HfSnTe4 (Cmc21, orthorhombic) was studied in r2SCAN+rVV10, where its volume equals 32 Å³/atom.
InCrO3 (Pnma) was studied in r2SCAN+rVV10, where its volume equals 10 Å³/atom.
V4S9Br4 (P4/nmm) was studied in r2SCAN, where its volume equals 26 Å³/atom.
In15BSb16 (Cm, monoclinic) was studied in r2SCAN+rVV10, where its volume equals 33 Å³/atom.
Fe4O5 (Cmcm, orthorhombic) was studied in r2SCAN+U, where its volume equals 10 Å³/atom. When it is measured, the volume is 9.94 Å³/atom (diffraction).
HfSe2S (P21/m) was studied in HSE06, where its volume equals 24 Å³/atom.
Within r2SCAN+rVV10, Tl2BeCl4 (Pnma, orthorhombic) is found to have a volume of 25 Å³/atom.
Mg7In2 (P-31m, trigonal) was studied in r2SCAN, where its volume equals 23 Å³/atom.
PbAl2Te4 (P4/nbm, tetragonal) was studied in HSEsol, where its volume equals 31 Å³/atom.
Within r2SCANh, Mg7Hg4Zn4SnS16 (I-4, tetragonal) is found to have a volume of 23 Å³/atom.
Pb16ThTi7O32 (Cm, monoclinic) was studied in r2SCANh, where its volume equals 18 Å³/atom.
Within PBEsol, Ta8Al (I4/mmm, tetragonal) is found to have a volume of 17 Å³/atom.